formula  symmetry  system  functional  remark  result  lab value
LiCa3SbO6  R-3c  -  PBEsol+D3  -  calculated largest gap near E$_F$ 3.572 eV; calculated electronic gap between occupied and empty levels 3.572 eV  -
Ni10SiGe  P-1  -  GGA-PBEsol  -  volume per atom 10.6 Å³ per atom  -
orthorhombic HfTiAuN  Cmcm, orthorhombic  (001) facet, 8.6 Å thick film  GGA-PBEsol  -  vacuum work function 3.98 eV  -
Zr2TiNbN4  P-6m2  (11-20) surface, 4.6 Å film  r2SCAN meta-GGA  -  vacuum work function 3.69 eV  -
orthorhombic AlS (aluminum monosulfide)  Pnnm, orthorhombic  -  PET-MAD-S 1.6 (machine-learned potential)  -  isotropic shear modulus μ (Hill approximation) 22.14 GPa; modulus of elasticity (Hill average) 55.67 GPa; VRH Poisson's ratio 0.257; longitudinal wave velocity of the polycrystalline aggregate 5.623 km s⁻¹; transverse acoustic velocity v$_T$ in polycrystalline form 3.215 km s⁻¹; Debye temperature derived from elastic moduli 374.6 K  -
tetragonal Fe$_2$PtPdNi$_2$  P4/mmm, tetragonal  (101) facet, 10.2 Å thick film  HSE06 hybrid DFT  doubtful: the cells may be in different spin or electronic states, so their differences needn't come from the stated change  maximum local spin moment 3.522 μ_B  -
monoclinic SnCl$_2$ (stannous chloride)  C2/m, monoclinic  -  rVV10  -  effective mass of electrons 0.44 m_e  -
monoclinic VPd$_6$Cu$_5$  C2/m, monoclinic  Pt on the Cu site (site 3 of 3), 1 out of 15  HSEsol  -  density of states within about 0.4 eV of the Fermi energy 0.371 states/eV per atom  -
Sc6Ag5Cu  Immm  neutral Sc vacancy (next to 7 Ag, 1 Cu and 6 Sc), 24-atom cell, from the pure elements  r2SCAN meta-GGA  -  formation energy 1.77 eV  -
GdS2  P21/c  (001) surface, 11.6 Å film  PET-OMat-S+D3(BJ) (machine-learned potential)  -  surface energy 1.12 J m⁻²  -
Sc5C  R-3m  B substituting for C, 1 in 4  r2SCAN meta-GGA  -  density of states within about 0.4 eV of the Fermi energy 1.293 states/eV per atom  -
monoclinic ordered Ge$_{0.8}$Si$_{0.2}$  Cm, monoclinic  -  r2SCAN meta-GGA  -  lattice parameter along the a axis 13.18 Å; b-axis length 3.975 Å; unit-cell edge length c 9.734 Å  -
tetragonal Cs$_2$SnCl$_4$Br$_2$  I4/mmm, tetragonal  Te on the Cl site, 1 out of 16  GGA-PBEsol  -  total spin moment m$_s$ of the cell 1 μ_B; maximum local spin moment 0.476 μ_B  -
orthorhombic ScTa$_2$Ru  Immm, orthorhombic  (010) facet, 6.7 Å thick film  DFT-LDA  -  vacuum work function 4.17 eV  -
monoclinic Ti$_3$GaC  C2/m, monoclinic  (110) facet, 11.8 Å thick film  HSE06 hybrid DFT  -  calculated band-gap energy 0.00 eV  -
monoclinic ordered Mg$_{0.25}$Cd$_{0.75}$S$_{0.75}$Se$_{0.25}$  Cm, monoclinic  (010) facet, 10.3 Å thick film  GGA-PBEsol  -  calculated lowest direct bandgap 1.809 eV  -
rhombohedral MgPSe$_3$  R$\bar{3}$, rhombohedral  two-dimensional (2D) nanosheet, 1-layer  DFT-LDA  -  electron affinity 4.06 eV  -
tetragonal NiPt  I4$_1$/amd, tetragonal  -  DFT-LDA  -  density of states within about 0.2 eV of the Fermi energy 1.630 states/eV per atom; Fermi velocity averaged over the Fermi surface 2.375 10⁵ m/s; spin polarisation of the electronic states near the Fermi level -26.51 %; maximum local spin moment 0.577 μ_B; E$_{MAE}$ (easy axis > 0) -0.092 meV atom⁻¹; MAE per unit volume (positive for easy-axis anisotropy) -1.174 MJ/m³  Ni0.5Pt0.5 (alloy, Fm-3m): ordered moment 0.28 μB (for Ni, magnetic diffuse neutron scattering)
monoclinic KGdPdO$_3$  C2/m, monoclinic  neutral vacant Gd site, 36-atom supercell, referenced to the pure elements  r2SCAN meta-GGA  doubtful: it includes the strain energy of another functional's geometry  formation energy 10.71 eV  -
tetragonal CsMgTlF$_4$  I4mm, tetragonal  neutral Tl-on-Cs antisite, calculated in a cell of 35 atoms  MS2  -  calculated largest gap near E$_F$ 4.283 eV; calculated electronic gap between occupied and empty levels 4.283 eV  -
orthorhombic Ir$_3$B$_2$  Fdd2, orthorhombic  neutral He at an interstitial site, calculated in a cell of 30 atoms  MS0  -  density of states within about 0.4 eV of the Fermi energy 0.541 states/eV per atom  -
rhombohedral Bi$_3$Te$_4$  R$\bar{3}$m, rhombohedral  two-dimensional (2D) nanosheet, 2 ML  rev-vdW-DF2  -  cleaving energy 0.37 J m⁻²  -
HfPd9Zn2  P4/mmm  -  r2SCAN meta-GGA  -  lattice parameter along the a axis 3.924 Å; unit-cell edge length c 11.69 Å  -
orthorhombic ordered In$_{0.6}$Ga$_{0.2}$Al$_{0.2}$Sb  Imm2, orthorhombic  (100) facet, 9.0 Å thick film  HSE06 hybrid DFT  -  calculated lowest direct bandgap 1.137 eV  -